Computed values

tetragonal potassium azide; DFT (r2SCAN); ε_∞ (r2SCAN): 2.53 [experimental value: electronic permittivity = 2.3]
monoclinic CaSeO3 (calcium selenite) in P21/m, no. 11; optB86b-vdW; net spin moment: 0.0 μB/atom
orthorhombic CsAuS in Cmcm, no. 63; r²SCAN+rVV10; formation energy per atom: -0.9 eV atom⁻¹
rhombohedral NaBiTi2O6 (sodium bismuth titanate) in R3, no. 146; hybrid DFT (HSE06); calculated direct gap E_g^dir: 4.28 eV; ρ: 6.01 g/cm³; formation energy with respect to competing phases: 16 meV/atom [experimental value: Na0.5Bi0.5TiO3 (alloy, R3c): optical gap = 3.03 eV (ceramic, UV-visible); Na0.5Bi0.5TiO3 (alloy, rhombohedral perovskite, R3c): density = 6.01 g/cm³ (ceramic, X-ray density, powder XRD Rietveld)]
tetragonal Na2PtAs2 in P4/mbm, no. 127; DFT (r2SCAN); net spin moment: 0.0 μB/atom
antiperovskite Sc3InN in Pm-3m, no. 221; DFT (r2SCAN); net spin moment: 0.0 μB/atom
tetragonal NaAgIn4Pb in P4/nmm, no. 129; r²SCAN+rVV10; atomic volume: 25 Å³/atom
orthorhombic ordered Sn0.5Ge0.5Se in Pmc21, no. 26; hybrid DFT (HSE06); calculated electronic band gap: 1.1 eV
trigonal Hf2SiO6 in P312, no. 149; hybrid DFT (HSE06); calculated direct gap E_g^dir: 5.52 eV
cubic InBF4 (indium(I) tetrafluoroborate) in F-43m, no. 216; hybrid DFT (HSE06); atomic volume: 18 Å³/atom [experimental value: InBF4 (Pnma): volume = 16.09 Å³/atom (diffraction)]
orthorhombic TiBeB in Imma, no. 74; r²SCAN+rVV10; ρ: 3.83 g/cm³; formation energy with respect to competing phases: 40 meV/atom; cohesive energy E_c: 5.69 eV atom⁻¹; electronic density of states at the Fermi level N(E_F): 0.31 per eV per atom
hexagonal KGaAs in P-6m2, no. 187; r²SCAN, from the optical spectrum; plasma frequency of the conduction electrons: 4.64 eV
body-centered cubic silver phosphate; hybrid DFT (HSE06); calculated direct gap E_g^dir: 1.91 eV
orthorhombic SrCaInN in Cmcm, no. 63; r²SCAN+rVV10; ρ: 4.44 g/cm³; formation energy with respect to competing phases: 9 meV/atom; cohesive energy E_c: 3.70 eV atom⁻¹; electronic density of states at the Fermi level N(E_F): 0.29 per eV per atom
cubic Li2PtAl in F-43m, no. 216; phonons alone in PBEsol, at 300 K; electron MFP at 300 K: 12.9 nm
rhombohedral CePtN in R-3m, no. 166; DFT (r2SCAN); ρ: 10.37 g/cm³; cohesive energy E_c: 5.79 eV atom⁻¹; electronic density of states at the Fermi level N(E_F): 0.336 per eV per atom
cubic Sc3BSb in Pm-3m, no. 221; PBEsol with the coupling to phonons; linear specific heat coefficient: 7.67 mJ/(mol K²)
trigonal Li2Ge4Te5 in P-3m1, no. 164; r²SCAN+rVV10; ρ: 5.63 g/cm³; cohesive energy E_c: 3.20 eV atom⁻¹
TlOCl in R-3m; r²SCAN+rVV10; m_h* along the heaviest direction: 5.35 m_0; splitting between the top two valence bands at the VBM: 0.12 eV; closest approach in energy of the next band to the lowest conduction band in the vicinity of the CBM: 2.08 eV; closest approach in energy of the top valence band to the next lower band around the VBM: 0.00 eV; electron effective mass averaged in the layer plane: 0.21 m_0
trigonal KAcPo2 in P-3m1, no. 164; DFT (r2SCAN); ε_∞ (r2SCAN): 5.93
Cu2ZnSnS4 in I-4; hybrid DFT (HSE06); calculated electronic band gap: 1.3 eV
tetragonal NaRu2P2 in I4/mmm, no. 139; DFT (r2SCAN); atomic volume: 16 Å³/atom
rhombohedral TlLaSe2 in R-3m, no. 166; DFT (r2SCAN); formation energy per atom: -1.7 eV atom⁻¹
tetragonal BaBe2P2 in I4/mmm, no. 139, temperature: 600, doping: 20; DFT (r2SCAN); dual-sign Seebeck coefficient at 600 K: 87 uV/K; ratio of best-axis to polycrystalline power factor (p-type): 1.26